DFT results

Task: estimate the r2SCAN+rVV10 result for Ra2S3Sr (space group Immm) (remark: doubtful).
Answer: electron effective mass m* 0.44 m₀

Task: estimate the GGA-PBEsol result for Nb8Ni3Ru (space group C2/m).
Answer: near-Fermi-level density of states (DOS, window half-width ≈ 0.4 eV) 0.979 states/eV per atom

Q: What does r2SCAN+D3(BJ)+SOC give for BaO8S2Sr (space group R-3) (at 5 GPa)?
A: The calculated E_g^dir is 7.168 eV.

Q: What does MS-PBEl give for AlAs2B3N2 (space group Cm)?
A: The ΔH_f is -0.18 eV per atom.

Task: estimate the rSCAN result for Nb3Ta4 (space group P6/mmm).
Answer: calculated bandgap 0.00 eV

Task: estimate the GGA-PBEsol result for Sc2ZrGaC (space group P4/mmm).
Answer: elastic constant C33 312.9 GPa, elastic constant C44 80.24 GPa, Poisson's ratio (Voigt–Reuss–Hill average) 0.190, longitudinal sound speed in the polycrystalline material 7.026 km/s, aggregate shear-wave velocity V_S 4.346 km/s and elastic Debye temperature θ_D 550.5 K

Task: estimate the mBEEF result for HfNbSi2C4 (space group P3m1) (-2.25% biaxial strain in the (0001) plane).
Answer: near-Fermi-level density of states (DOS, window half-width ≈ 0.2 eV) 0.369 states/eV per atom, elastic strain energy 15.47 meV/atom and average in-plane stress (σ_xx + σ_yy)/2 (tensile > 0) -8.963 GPa

Q: What does r2SCAN meta-GGA give for Al2HfTi (space group Cmmm)?
A: The lattice constant a is 5.790 Å, the b-axis length is 5.796 Å, the c is 4.138 Å, the calculated density is 6.704 g/cm3, the average distance from each atom to its closest neighbor is 2.895 Å and the average distance from Hf to its 12 nearest neighbors is 2.906 Å.

Q: What does rSCAN give for Cu2LuO2S2Sc (space group P4mm)?
A: The calculated E_g^dir is 1.756 eV.

Task: estimate the r2SCAN meta-GGA result for As4Ga4InSb (space group R3m).
Answer: ΔH_f -0.34 eV per atom

Q: What does vdW-DF3-opt1 give for Au3F2S (space group Immm) (+0.8% uniaxial strain along [100])?
A: The atomic volume is 16.8 Å3/atom.

Task: estimate the BLYP result for OPdRb2Se (space group Imm2).
Answer: calculated E_g^dir 1.197 eV

Task: estimate the r2SCAN+SOC result for In4Ti5Zn2Zr (space group I4mm).
Answer: ΔH_f -0.26 eV per atom

Task: estimate the vdW-DF3-opt2 result for GeHg2Te4 (space group I-4).
Answer: calculated bandgap 0.00 eV
Experimentally, GeHg2Te4 (I-4) has a band gap of 0.4 eV (polycrystal, Goldsmid-Sharp estimate from the measured Seebeck maximum).

Q: What does GGA-PBEsol give for MgO3Zn2 (space group I-4m2) (at 4 GPa)?
A: The lowest zone-center optical phonon frequency (negative if imaginary) is 112.9 1/cm, the direction-averaged lattice contribution to the thermal conductivity at 300 K is 31.42 W m⁻¹ K⁻¹, the lattice thermal conductivity perpendicular to the c axis at 300 K is 34.84 W m⁻¹ K⁻¹ and the average κ_L at 300 K (isotopically pure) is 34.07 W m⁻¹ K⁻¹.

Task: estimate the r2SCAN meta-GGA result for BiTi2 (space group I4/mmm) (+2% biaxial strain in the (100) plane) (remark: without LO-TO splitting).
Answer: highest-frequency Γ mode without LO–TO splitting 275 1/cm

Task: estimate the HSE06 hybrid DFT result for MoN2 (space group P63/mmc) (-1.2% uniaxial strain along [11-20]).
Answer: calculated bandgap 1.59 eV

Q: What does v2-sregTM give for Ca2AuCuP2 (space group P-6m2) (-0.5% biaxial strain in the (10-10) plane)?
A: The calculated bandgap is 0.00 eV.

Q: What does SOGGA11 give for CoCs2FS2 (space group P-3m1)?
A: The elastic constant C13 is 7.14 GPa, the elastic constant C33 is 57.81 GPa, the elastic constant C44 is 9.50 GPa, the Poisson's ratio (Voigt–Reuss–Hill average) is 0.237, the longitudinal sound speed in the polycrystalline material is 3.250 km/s and the aggregate shear-wave velocity V_S is 1.908 km/s.

Q: What does r2SCAN meta-GGA give for Mg4SeTe3 (space group I-42m) (-0.8% biaxial strain in the (001) plane)?
A: The elastic strain energy is 0.519 meV/atom and the average in-plane stress (σ_xx + σ_yy)/2 (tensile > 0) is -0.330 GPa.

Task: estimate the r2SCAN meta-GGA result for PbRb2Sb2 (space group Ibam).
Answer: atomic volume 45.4 Å3/atom

Task: estimate the r2SCAN meta-GGA result for GeO3Zn ilmenite (+2.4% biaxial strain in the (0001) plane) (remark: without LO-TO splitting).
Answer: highest-frequency Γ mode without LO–TO splitting 681 1/cm

Q: What does HSE12s give for In2Al2P3As (space group P-4m2)?
A: The calculated E_g^dir is 1.888 eV.

Q: What does HSE06+D3(BJ) give for S2Zr (space group R-3m) (+0.5% biaxial strain in the (0001) plane)?
A: The calculated E_g^dir is 2.144 eV, the elastic strain energy is 0.575 meV/atom and the average in-plane stress (σ_xx + σ_yy)/2 (tensile > 0) is 0.852 GPa.